Calculated properties

1. NaCl-type strontium sulfide: revTPSS volume 28 Å³/atom; vs experiment: volume 27.14 Å³/atom (diffraction)
2. Ga₂InN₃ [No. 119]: PET-OMAD-S (machine-learned potential) volume 13 Å³/atom
3. antiperovskite Ca₃SnN: r2SCAN phonon-limited resistivity at 300 K 53 μΩ cm
4. TaTiC [No. 156]: PBE density of states within about 0.2 eV of the Fermi level 0.960 states/eV per atom, mean Fermi velocity 2.718 10⁵ m/s